Computed values

With r2SCAN, we obtain for AlGaInN₃ (Cm) ((010) in-plane biaxial strain of +1.6%) an a of 11.02 Å, a lattice constant b of 3.220 Å, a c lattice constant of 4.703 Å, a density ρ of 5.577 g cm⁻³, a mean nearest-neighbour distance of 1.959 Å and a shortest Al–neighbor distance in the first coordination shell of 1.900 Å. With HSE06, we obtain for TiMoN (P4/nmm) a B0 of 276 GPa. With rVV10, we obtain for NbMoSeTe3 (P3m1) (+3% biaxial strain in the (0001) plane, other dimensions held) (remark: doubtful: two programs disagree under rVV10) an average DOS within approximately ±0.2 eV of the Fermi level of 0.450 states/eV per atom. With LDA, we obtain for PdV₆Sb (Pm3̄) an average DOS within approximately ±0.2 eV of the Fermi level of 1.813 states/eV per atom and a maximum local spin moment of 0.000 μ_B. Calculations on Zr₃GeO₈ (I4̄2m) ((110) in-plane biaxial strain of +1%) with rigid-ion Morse (force field) yield an atomic volume of 11.2 Å3/atom. As measured, unstrained Zr3GeO8 (I-42m) has a volume of 10.91 Å³/atom (diffraction). Calculations on MgV2O6 (C2/m) with PBEsol (remark: doubtful: a label or description may not fit the structure that was computed) yield a shortest Mg–neighbor distance in the first coordination shell of 2.026 Å and a maximum first-shell bond length around magnesium of 2.184 Å. With PBEsol, we obtain for TiNbRu6 (P4/mmm) (remark: without LO-TO splitting) a top zone-centre optical mode of 233 cm⁻¹. With MACE-MPA-0 (machine-learned potential), we obtain for Zr₅CN₄ (P6̄m2) a formation energy per atom of -1.15 eV/atom.